Computed values

crystal & symmetry & system & functional & remark & result & experiment \\
\hline
Ag2Cd & I4/mmm & -0.75% biaxial strain in the (001) plane & WC & - & density of states within about 0.2 eV of the Fermi level 0.286 states/eV per atom & - \\
Al2AsGaP2 & P3m1 & +2% uniaxial strain along [11-20] & HSE06@PBE & - & calculated smallest direct gap 2.162 eV & - \\
MgSiO3 & R3m & - & DFT-LDA & - & calculated band gap 0.30 eV & MgSiO3 (enstatite, Pbca): band gap 8.8 eV (300 K, normal-incidence specular reflectance) \\
CNTi2 & P4/mmm & - & LAK & - & density of states within about 0.2 eV of the Fermi level 0.309 states/eV per atom; mean Fermi velocity 6.229 10⁵ m/s & - \\
Bi2Cl8Mg3S2 & C2/m & - & PBE+D3(BJ) & - & volume 24.2 Å³/atom & - \\
SiSn2 & Imma & +1% uniaxial strain along [010] & r2SCAN meta-GGA & - & longest distance from Sn to its first shell of neighbours 2.788 Å; mean transverse strain -0.235 % & - \\
Ni3Pd2PtSi3 & Amm2 & - & DFT (PBE) & - & longest distance from Si to its first shell of neighbours 2.596 Å & - \\
LaO6Sc2Y & P-3m1 & - & MACE-MPA-0+D3(BJ) (machine-learned potential) & - & bulk modulus 146 GPa & - \\
YPbPSe & P4/mmm & on the lattice of YPbPS & MACE-MPA-0 (machine-learned potential) & - & elastic constant C44 19.53 GPa; Poisson's ratio (Hill average) 0.310; longitudinal speed of sound in a polycrystal 4.285 km/s; transverse speed of sound in a polycrystal 2.250 km/s; elastic Debye temperature 256.8 K & - \\
As2Cu2Sr & P-3m1 & +1.2% biaxial strain in the (0001) plane & r2SCAN meta-GGA & - & density of states within about 0.2 eV of the Fermi level 0.729 states/eV per atom; energy relative to the unstrained cell 1.681 meV/atom; mean in-plane stress, positive in tension 1.003 GPa & - \\
InGa2AlAs4 & R3m & -3% uniaxial strain along [0001], other dimensions held & DFT (PBE) & - & calculated band gap 0.28 eV & - \\
C2HfSi & P63mc & at 10 GPa & DFT (PBEsol) & - & lowest optical phonon at the zone centre (negative if imaginary) 33.61 cm⁻¹ & - \\
Ge4N8SiZr & R3m & - & PET-OMAD-S (machine-learned potential) & - & volume 10.3 Å³/atom & - \\
BaO8SrW2 & I-4 & - & HSE06@PBE & - & calculated band gap 6.26 eV & - \\
wurtzite gallium(III) arsenide & P63mc & +3% biaxial strain in the (0001) plane & MACE-MPA-0 (machine-learned potential) & without LO-TO splitting & highest zone-center phonon 229 cm-1 & GaAs (P63mc): highest zone-centre phonon 267 cm⁻¹ (nanostructure, Raman scattering at room temperature) \\
L10 AuCu & P4/mmm & +1% biaxial strain in the (001) plane, other dimensions held & DFT (PBEsol) & doubtful & mean Fermi velocity 9.329 10⁵ m/s; energy relative to the unstrained cell 3.299 meV/atom & - \\
Ge2InScTe5 & P3m1 & - & DFT-LDA & doubtful & density of states within about 0.2 eV of the Fermi level 0.168 states/eV per atom & - \\
RbSr3AsSe2 & P4/mmm & -3% biaxial strain in the (001) plane & r2SCAN meta-GGA & - & lattice constant a 6.304 Å; lattice constant c 6.189 Å; density 3.923 g/cm³; mean distance to the nearest neighbour 3.103 Å; shortest distance from As to its first shell of neighbours 3.095 Å; longest distance from As to its first shell of neighbours 3.152 Å & - \\
Mo3ReSe8 & Pmm2 & on the lattice of Mo3ReS8 & DFT (PBEsol) & - & density of states within about 0.4 eV of the Fermi level 0.231 states/eV per atom & - \\
Al2Mn6Nd3 & I-42m & - & DFT (PBE) & - & formation energy 0.00 eV/atom & - \\
NbO5Ta & P2/m & -2.25% uniaxial strain along [010] & SevenNet-l3i5 (machine-learned potential) & - & volume 17.6 Å³/atom & - \\
CdHgSeTe & R3m & on the lattice of HgZnSeTe & PBE0 & - & calculated band gap 1.06 eV & - \\
α-Ga4GeO8 & - & - & BLYP & - & electron effective mass 0.22 m_e & - \\
Ga3Hf3In2 & P-6m2 & - & PW91 & - & volume 20.7 Å³/atom & - \\
N2NbTa & P-6m2 & +2.4% uniaxial strain along [1-100] & DFT (PBE) & - & mean transverse strain -0.478 % & - \\
Ga3AlN4 & P3m1 & -1% uniaxial strain along [0001] & DFT (PBE) & without LO-TO splitting & highest zone-center phonon 749 cm-1 & - \\
Co2Fe5Ni3 & P4/mmm & - & rev-vdW-DF2 & - & density of states at the Fermi level 0.918 states/eV per atom; spin polarisation near the Fermi level -60.89 %; largest spin moment on one atom 2.627 μB & - \\
AsGaInSb & Pmm2 & - & DFT (PBEsol) & without LO-TO splitting & highest zone-center phonon 227 cm-1 & - \\
orthorhombic antimony triselenide & Pnma & -2.25% biaxial strain in the (100) plane & rev-vdW-DF2 & - & energy relative to the unstrained cell 6.741 meV/atom; mean in-plane stress, positive in tension -1.736 GPa & - \\
Ge2Hg3K2Te8 & C2 & - & DFT (PBE) & - & formation energy -0.32 eV/atom & - \\
Fe3PtPd2 & P4/mmm & - & DFT (PBE) & - & lattice constant a 2.717 Å; lattice constant c 11.30 Å; density 11.46 g/cm³; mean distance to the nearest neighbour 2.687 Å & - \\
hexagonal close-packed aluminum & - & +0.5% biaxial strain in the (0001) plane & DFT (PBEsol) & - & lowest optical phonon at the zone centre (negative if imaginary) 141.6 cm⁻¹ & - \\